Simulation summary

PBE predicts that monoclinic TaSbO5 in Pm (remark: without LO-TO splitting) has a maximum zone-center phonon frequency (no LO-TO splitting) of 859 cm-1.

PBE predicts that rhombohedral AgCu3O2 in R-3m (remark: without LO-TO splitting) has a maximum zone-center phonon frequency (no LO-TO splitting) of 601 cm-1.

RPBE gives monoclinic SnCd3Zn4O8 in Cm (remark: doubtful: it includes the strain energy of another functional's geometry) an E_f of -1.13 eV/atom.

PBE gives Ba2ZrPbO6 in P4/mmm (-1.5% biaxial strain in the (001) plane) (remark: doubtful: the gap is so narrow that the bands may be inverted) an electron effective mass m* of 0.19 m0.

PBEsol gives M'-GdTaO4 ((100) plane strained biaxially by +1.5%) a net magnetization of 1.17 μB/atom. As measured, unstrained GdTaO4 (C2/c) has a saturation moment per atom of 1.147 μB (powder, saturating magnetisation at 2 K and 9 T).

PBE predicts that Al in Im-3m has a crystal density of 2.648 g cm⁻³, an average nearest-neighbor distance of 2.801 Å, a unit cell dimension a of 3.235 Å and a shortest distance between aluminum and a neighbouring atom of 2.801 Å. As measured, Al (Fm-3m) has a density of 2.71 g/cm³ (rolled).

PBE+D3(BJ) gives trigonal WMoS2Se2 in P3m1 ((0001) plane strained biaxially by +3%) a volume of 19.5 A^3/atom.

PBEsol gives HfGe2Si3N8 in Cm (+1.6% uniaxial strain along [001]) a unit cell dimension a of 9.960 Å, a b-axis length of 5.774 Å, a lattice constant c of 5.881 Å, a crystal density of 6.274 g cm⁻³, an average nearest-neighbor distance of 1.871 Å and a shortest Hf–X distance (X in the first shell) of 2.066 Å.

HSE06@PBE predicts that orthorhombic Cs2Pt3S2Se2 in Fmm2 (+1.5% uniaxial deformation along [100]) has a calculated minimum direct band gap of 2.509 eV.

LDA predicts that monoclinic RhPt2Te6 in C2/m (remark: doubtful: it includes the strain energy of another functional's geometry) has an E_f of -0.42 eV/atom.

PBEsol predicts that tetragonal LaYAl2O6 in P4/mmm (under uniaxial strain of +1.6% in the [001] direction, other dimensions fixed) has a minimum optical phonon frequency ω_min at the Γ point (imaginary modes negative) of -170.8 cm-1.

MACE-MPA-0 (machine-learned potential) gives monoclinic Sr2HfTiO6 in C2/m a minimum optical phonon frequency ω_min at the Γ point (imaginary modes negative) of 55.63 cm-1.

PBE predicts that TiSiO4 in F-43m has a polycrystalline Poisson's ratio ν (Hill average) of 0.393, an isotropic aggregate V_P of 8.869 km s⁻¹, a speed of sound (shear waves, polycrystal) of 3.731 km s⁻¹ and an elastic Debye temperature θ_D of 455.7 K.

PBE predicts that Na3ClI2 in P-3m1 (+3% biaxial strain in the (0001) plane, other dimensions held) has a calculated minimum direct band gap of 3.275 eV.

r²SCAN predicts that trigonal MgSnO2 in P3m1 (at the lattice parameters of MgZnO2) has a density of states within about 0.2 eV of the Fermi energy of 0.132 states/eV per atom.

r²SCAN gives Ni3In2PBr in R3m (-2% biaxial strain in the (0001) plane) a density of states within about 0.2 eV of the Fermi energy of 0.442 states/eV per atom.

PBE predicts that wurtzstannite Cu2ZnSnS4 has a volume of 20.5 A^3/atom. When Cu2ZnSnS4 (I-4) is measured, the volume is 20.02 Å³/atom (293 K, diffraction).

PBE predicts that rhombohedral CsGeCl3 in R3m (+1.5% uniaxial strain along [1-100]) (remark: without LO-TO splitting) has a maximum zone-center phonon frequency (no LO-TO splitting) of 228 cm-1. In the lab, unstrained CsGeCl3 (R3m) shows a highest zone-centre phonon of 237 cm⁻¹ (powder, unpolarised Raman).

LDA predicts that cubic Co in Fm-3m (under uniaxial strain of +1.5% in the [111] direction, other dimensions fixed) has a net magnetization of 1.50 μB/atom. Measurements on unstrained Co (fcc, Fm-3m) find a saturation moment per atom of 1.7 μB (approximate value).

PBEsol gives cubic Hf2Ga6C in Fm-3m a minimum optical phonon frequency ω_min at the Γ point (imaginary modes negative) of -179.9 cm-1.

PBE gives CuPt-ordered InAlP2 in R3m ((0001) plane strained biaxially by -3%) a strain along the (0001) plane normal of 1.677 %.

SevenNet-l3i5 (machine-learned potential) gives monoclinic WGeSi in Cm (-1.5% uniaxial deformation along [010]) an elastic strain energy of 1.395 meV per atom and a uniaxial stress (+ tensile, − compressive) of -1.975 GPa.

PBE+rVV10L gives hexagonal NbC in P-6m2 (at the lattice parameters of NbN) a density of states within about 0.2 eV of the Fermi energy of 0.736 states/eV per atom and an average band velocity magnitude at E_F of 4.026 10⁵ m/s.

PBEsol predicts that orthorhombic Sc3AlN4 in Pmmm ((100) plane strained biaxially by +1.5%) (remark: doubtful: two programs disagree under PBEsol) has a minimum optical phonon frequency ω_min at the Γ point (imaginary modes negative) of -73.22 cm-1.

PET-OMat-S (machine-learned potential) predicts that cubic ZrCd2 in Fd-3m has a minimum optical phonon frequency ω_min at the Γ point (imaginary modes negative) of 23.17 cm-1.

PBE predicts that tetragonal Sr2HfSnO6 in P4/m (-0.8% uniaxial deformation along [100]) (remark: doubtful) has an electron effective mass m* of 0.47 m0.

optB88-vdW gives hexagonal TiNbAlC in P-6m2 (+1% (0001) biaxial strain, out-of-plane dimension fixed) a density of states within about 0.2 eV of the Fermi energy of 0.367 states/eV per atom, an elastic strain energy of 3.382 meV per atom and a ⟨σ_∥⟩ (tension positive) of 3.750 GPa.

PBE gives hexagonal MgY2Te4 in P-6m2 ((0001) plane strained biaxially by +1%) a unit cell dimension a of 5.274 Å, a lattice constant c of 12.03 Å, a crystal density of 4.085 g cm⁻³, an average nearest-neighbor distance of 2.884 Å, a shortest Mg–X distance (X in the first shell) of 2.886 Å and a largest Mg–ligand distance in the first coordination shell of 3.045 Å.

PBEsol gives orthorhombic Sr2BiNbO6 in Pmm2 (at the lattice parameters of Ba2BiNbO6) (remark: doubtful) an electron effective mass m* of 2.05 m0.

PET-OMAD-S (machine-learned potential) predicts that triclinic Co2CuPtAl4 in P1 (+0.8% uniaxial deformation along [001]) has an elastic strain energy of 0.494 meV per atom and a uniaxial stress (+ tensile, − compressive) of 1.574 GPa.

rVV10 gives tetragonal Sn5Cu3O8 in P4mm an E_f of -1.10 eV/atom.

PBEsol predicts that willemite-II Si3N4 in I-43d (+3% uniaxial strain along [001]) (remark: doubtful) has a direction-averaged hole mass m_h (harmonic mean) of 1.337 m0.